Calculated properties

With BEEF-vdW, we obtain for CdAu2I4 (I-42m) (lattice parameters set to Ag2CdI4 values) (remark: without LO-TO splitting) a highest Γ-point phonon frequency of 122 1/cm.
With OFR2, we obtain for ZrAu2P2 (P-3m1) a ΔHf of -0.42 eV per atom.
With LDA+U, we obtain for TiSiO4 (titanium orthosilicate) (I-4) (remark: doubtful) a directional harmonic mean hole mass ⟨1/mh*⟩⁻¹ of 1.601 mₑ.
Calculations on wurtzite BeTe (P63mc) (+0.75% biaxial strain in the (11-20) plane) with DFT-r2SCAN yield a volume per atom of 23.0 A^3/atom.
With DFT-r2SCAN, we obtain for GeSi6C (R3m) a unit cell dimension a of 3.712 Å, a c-axis lattice parameter of 36.50 Å, a ρ_calc of 2.896 g cm⁻³, a mean nearest-neighbour (NN) spacing of 2.193 Å, a minimum distance from C to its nearest neighbors of 1.899 Å and a longest C bond length in the first coordination shell of 1.899 Å.
With PET-MAD-S 1.6+D3(BJ) (machine-learned potential), we obtain for ordered Mg0.25Cd0.75At2 (I-42m) a ΔHf of -0.76 eV per atom.
With SevenNet-l3i5 (machine-learned potential), we obtain for AlCd4 (Immm) (remark: doubtful: it relaxed to a cell whose proportions differ from the given one's by over 8%; without LO-TO splitting) a highest Γ-point phonon frequency of 129 1/cm.
With DFT-PBEsol, we obtain for ordered Hf0.5Zr0.5B (P4/mmm) (lattice parameters set to HfZrC2 values) a mean nearest-neighbour (NN) spacing of 2.319 Å and an average B-site bond length (6 nearest neighbors) of 2.319 Å.
Calculations on Ag2LaGeSi (I4mm) (under biaxial strain of -1.2% in the (001) plane) with rev-vdW-DF2 yield a density of states within about 0.2 eV of the Fermi energy of 0.246 states/eV per atom.
With MS1, we obtain for MoSi2-type Ti2Pd (I4/mmm) (-2.25% uniaxial strain along [100]) a volume per atom of 15.9 A^3/atom. Experimentally, unstrained Ti2Pd (I4/mmm) has a volume of 16.00 Å³/atom (diffraction).
Calculations on Cd2STe (R3m) with PET-OMAD-S (machine-learned potential) yield a volume per atom of 29.2 A^3/atom.
With DFT-PBEsol, we obtain for SrAl4O7 (strontium dialuminate) (C2/c) (remark: without LO-TO splitting) a highest Γ-point phonon frequency of 936 1/cm.
Calculations on Ca4TeSI2 (P2/m) with PET-OMat-S (machine-learned potential) yield a bulk modulus B0 of 28 GPa.
With DFT-PBEsol, we obtain for InScSe3 (P2_1/m) a CBM effective mass of 0.20 mₑ.
Calculations on Nb2TaZr (Fm-3m) with DFT-r2SCAN yield a ΔHf of 0.09 eV per atom.
With DFT-r2SCAN, we obtain for MgCdZn3S5 (R3m) (-1% biaxial strain in the (0001) plane) a unit cell dimension a of 3.865 Å, a c-axis lattice parameter of 48.66 Å, a ρ_calc of 3.902 g cm⁻³, a mean nearest-neighbour (NN) spacing of 2.365 Å, a minimum distance from Zn to its nearest neighbors of 2.327 Å and a longest Zn bond length in the first coordination shell of 2.358 Å.
Calculations on TlLaSe2 (P6_3/mmc) with optB88-vdW (remark: doubtful: it includes the strain energy of another functional's geometry) yield a ΔHf of -1.56 eV per atom.
Calculations on W2NbC2N (Amm2) with DFT-r2SCAN yield a density of states within about 0.2 eV of the Fermi energy of 0.118 states/eV per atom, a direction-averaged Drude plasma frequency of 2.037 eV and a ρ0λ averaged over transport directions of 47.98 10⁻¹⁶ Ω m².
With PET-OMat-S (machine-learned potential), we obtain for ordered Sn0.5Si0.5O2 (P2/c) a modulus of rigidity (Hill average) of 112.7 GPa, a Hill-averaged Young's modulus of 288.2 GPa, a Poisson's ratio (Voigt–Reuss–Hill average) of 0.278, a speed of sound (longitudinal, polycrystalline) of 7.922 km/s, a polycrystalline transverse sound velocity of 4.392 km/s and a Debye temperature derived from elastic moduli of 676.5 K.
With DFT-r2SCAN, we obtain for V2CSn MAX phase (P63/mmc) a unit cell dimension a of 3.116 Å, a c-axis lattice parameter of 12.83 Å, a ρ_calc of 7.159 g cm⁻³ and a mean nearest-neighbour (NN) spacing of 2.251 Å. In the lab, it shows a = 2.979, c = 13.444 Å.
With r2SCAN+rVV10, we obtain for Mo2TiWTe8 (Pmm2) (at 1.5 gigapascals) a density of states within about 0.4 eV of the Fermi energy of 0.398 states/eV per atom.
Calculations on GaS (gallium monosulfide) (R-3m) (-1.5% strain along the [0001] axis, no transverse cell relaxation) with TPSSh yield a calculated energy band gap of 2.17 eV. In experiments on GaS (3-layer polytype, R-3m), the band gap is 2.55 eV (film, room-temperature photoluminescence).
With DFT-HSE06, we obtain for Pd2NbTi (P4/mmm) (remark: without LO-TO splitting) a highest Γ-point phonon frequency of 275 1/cm.
With DFT-HSE06, we obtain for Ga2SSeTe (Cm) a calculated energy band gap of 1.50 eV.
Calculations on CrGa2N3 (C2/m) with DFT-PBEsol yield a modulus of rigidity (Hill average) of 150.4 GPa, a Hill-averaged Young's modulus of 374.8 GPa, a maximum phonon frequency at Γ (simulation cell) of 638.4 1/cm, a largest local spin magnetic moment μ_spin of 2.442 Bohr magnetons, a Poisson's ratio (Voigt–Reuss–Hill average) of 0.246 and a speed of sound (longitudinal, polycrystalline) of 7.963 km/s.
With PET-OMAD-S (machine-learned potential), we obtain for BeMgGe2P4 (I-4) (under biaxial strain of -2% in the (110) plane) (remark: without LO-TO splitting) a highest Γ-point phonon frequency of 556 1/cm.
Calculations on SnCSi (Imm2) (under biaxial strain of -1.2% in the (001) plane) with DFT-HSE06 yield a density of states within about 0.2 eV of the Fermi energy of 0.168 states/eV per atom, a total energy per atom referenced to zero strain of 2.514 meV atom⁻¹ and a ⟨σ∥⟩ (tension positive) of -2.006 GPa.
Calculations on CdLa2O2 (I4/mmm) with DFT-HSE06 (remark: without LO-TO splitting) yield a highest Γ-point phonon frequency of 391 1/cm.
Calculations on BiInAg2Cl6 (R3) with DD-RSH-CAM yield a calculated lowest direct band-gap energy E_dir of 4.585 eV.
Calculations on MgZrF6 (magnesium fluorozirconate) (Fm-3m) with DFT (LDA) yield a direction-averaged optical dielectric constant of 2.050, an isotropically averaged refractive index n(λ → ∞) of 1.432 and a linear birefringence (e-ray index minus o-ray index) of 0.000.
Calculations on alpha-elemental nitrogen (Pa-3) (at 1 gigapascals) with DFT (LDA) yield a volume per atom of 15.5 A^3/atom.
With rSCAN, we obtain for PtPd3Ge4 (Pm) (remark: doubtful: it includes the strain energy of another functional's geometry) a ΔHf of -0.44 eV per atom.